DFT results

| crystal | space group | system | method | remark | result | measured |
|---|---|---|---|---|---|---|
| Mn2AgLaSr3O9 | Cc, monoclinic | - | r2SCAN+U | - | volume 13.3 Å³ per atom | - |
| IrRh3Sc4 | P4/mmm, tetragonal | - | r2SCAN | - | density 8.54 g/cm³; energy above competing phases 1 meV/atom; cohesive energy 6.04 eV/atom; states at Fermi level 0.25 per eV per atom | - |
| Sr3BP3 | P63/m, hexagonal | - | HSE06 | - | net moment 0.00 μB per atom | - |
| hexagonal NbSi2 | - | (0001) surface plane | r2SCAN | - | work function 4.03 eV | NbSi2 (P6222): work function 4.18 eV (298 K) |
| Al4Au4Sr3Ba3O10 | R3, rhombohedral | - | r2SCAN | with spin-orbit coupling | energy above competing phases 112 meV/atom | - |
| AlLa3Po6 | Cmc21, orthorhombic | temperature: 900, carriers: holes, doping: 19 | AMSET, without screening, in r2SCAN with spin-orbit coupling | - | mobility of holes at 900 K by AMSET 7 cm²/(V s); Seebeck coefficient with 10¹⁹ holes per cm³ at 900 K by AMSET 426 μV/K; peak power factor with holes at 900 K by AMSET 5.3 μW/(cm K²) | - |
| Mn4CoNi3 | Im-3m | - | r2SCAN | - | bulk modulus 172 GPa | - |
| (B3P4H16)(BF4) | Cm | - | the Bethe-Salpeter equation (on r2SCAN's bands) | - | binding energy of the lowest singlet exciton by the Bethe-Salpeter equation 1.664 eV; height of the first bright exciton above the lowest singlet 0.000 meV; separation of the lowest singlet from the first that isn't dark 0.000 meV; total oscillator strength of the first bright exciton 5.57 per nm³; best-polarised oscillator strength of the first bright exciton 16.7 per nm³; height of the lowest singlet exciton above the lowest triplet 575.5 meV | - |
| Rh2B | Pnnm, orthorhombic | - | r2SCAN | - | density 10.05 g/cm³; energy above competing phases 19 meV/atom; cohesive energy 5.99 eV/atom; states at Fermi level 0.74 per eV per atom | - |
| Ge6As2P6Se3 | P31m, trigonal | carriers: electrons | HSE06 | - | electron mass in HSE06, in the lightest direction 0.31 mₑ; electron mass in HSE06, in the heaviest direction 1.00 mₑ; assured density-of-states mass of the electrons in HSE06 1.58 mₑ; complexity factor of the electrons in HSE06 7.7; assured complexity factor of the electrons in HSE06 7.7; least vertical distance from the electrons' band to the next, near its edge, in HSE06 0.03 eV | - |
| Ta2ScC3 | Immm, orthorhombic | (130) surface plane | r2SCAN | - | work function 3.62 eV | - |
| CuScO2 | Pna21 | - | r2SCAN | - | bulk modulus 81 GPa | - |
| GeSiB7As7 | Pmm2, orthorhombic | temperature: 300 | Boltzmann equation in r2SCAN | - | mean lattice thermal conductivity in r2SCAN at 300 K 205.4 W/(m K); lattice thermal conductivity in its worst direction at 300 K by the Boltzmann equation in r2SCAN 101.71 W/(m K); ratio of the best direction's lattice thermal conductivity to the worst's at 300 K by the Boltzmann equation in r2SCAN 2.54; mean width of the phonons, as a share of their frequency, at 300 K by the Boltzmann equation in r2SCAN 0.08 %; share of the lattice thermal conductivity that is tunnelling between modes at 300 K by the Boltzmann equation in r2SCAN 0.09 % | - |
| TiTa3O6 | R-3 | - | r2SCAN+U | - | shear modulus 83 GPa; Young's modulus 215 GPa | - |
| YRh(BO3)2 | R-3 | temperature: 300 | r2SCAN | - | lattice thermal conductivity in its best direction at 300 K by the Boltzmann equation in r2SCAN 14.95 W/(m K); mean lattice thermal conductivity with one isotope of each element at 300 K by the Boltzmann equation in r2SCAN 14.17 W/(m K); share of the heat-carrying phonons' scattering that is by four-phonon collisions at 300 K by the Boltzmann equation in r2SCAN 4.0 %; free path beyond which half of the heat is carried at 300 K by the Boltzmann equation in r2SCAN 58.7 nm; lattice thermal conductivity along a at 300 K by the Boltzmann equation in r2SCAN 14.95 W/(m K); lattice thermal conductivity along b at 300 K by the Boltzmann equation in r2SCAN 14.95 W/(m K) | - |
| AlCu8Ni2 | I4/mmm, tetragonal | spin-orbit: if heavy | phonons alone in r2SCAN, at 300 K | - | phonon-limited resistivity at 300 K 2.75 μΩ cm; mean free path of electrons at 300 K in r2SCAN, with any correction for spin-orbit coupling 32.1 nm | - |
| AlH3 | R-3c, rhombohedral | - | HSE06 | - | calculated least direct gap 3.59 eV | optical gap 3.72 eV (powder, UV-vis diffuse reflectance absorption edge) |
| Al4ZnMgS8 | F-43m, cubic | - | r2SCAN | - | volume 18.4 Å³ per atom | - |
| Tb3HfS6 | P21/m | - | r2SCAN+rVV10 | - | spin polarisation of the current, negative for the minority spin 0.00 %; root-mean-square Fermi velocity 2.34 10⁵ m/s; lowest plasma frequency of any direction 0.69 eV; resistivity times mean free path 68.6 10⁻¹⁶ Ω m²; resistivity times mean free path, along the best axis 36.0 10⁻¹⁶ Ω m²; resistivity times mean free path, along the worst axis 264.8 10⁻¹⁶ Ω m² | - |
| Bi3Sb | R3m, rhombohedral | - | Meep, on r2SCAN | - | wire-grid extinction ratio at 193 nm 7.3 dB; wire-grid transmittance at 193 nm 20 % | - |
| Ti3GeO8 | P2, monoclinic | - | HSE06 | - | net moment 0.00 μB per atom | - |
| KBa3Bi4O12 | P-42m | - | r2SCAN+rVV10, for the best-conducting or the mean polarisation | - | energy of the lowest plasmon for the best-conducting or the mean polarisation 1.79 eV | - |
| Mg6YKSe4S4 | P-3m1, trigonal | temperature: 300 | Boltzmann equation in PET-MAD, on a structure that the potential relaxed and DFT didn't | - | share of the lattice thermal conductivity that is tunnelling between modes at 300 K by the Boltzmann equation in a learned potential 2.00 %; share of the heat-carrying phonons' scattering that is by four-phonon collisions at 300 K by the Boltzmann equation in a learned potential 11.0 %; free path beyond which half of the heat is carried at 300 K by the Boltzmann equation in a learned potential 29.9 nm; lattice thermal conductivity along a at 300 K by the Boltzmann equation in a learned potential 10.87 W/(m K); lattice thermal conductivity along b at 300 K by the Boltzmann equation in a learned potential 10.87 W/(m K); lattice thermal conductivity along c at 300 K by the Boltzmann equation in a learned potential 2.26 W/(m K) | - |
| AlIn3GeSiAs4 | Pmn21, orthorhombic | - | r2SCAN+rVV10 | - | bulk modulus 67 GPa | - |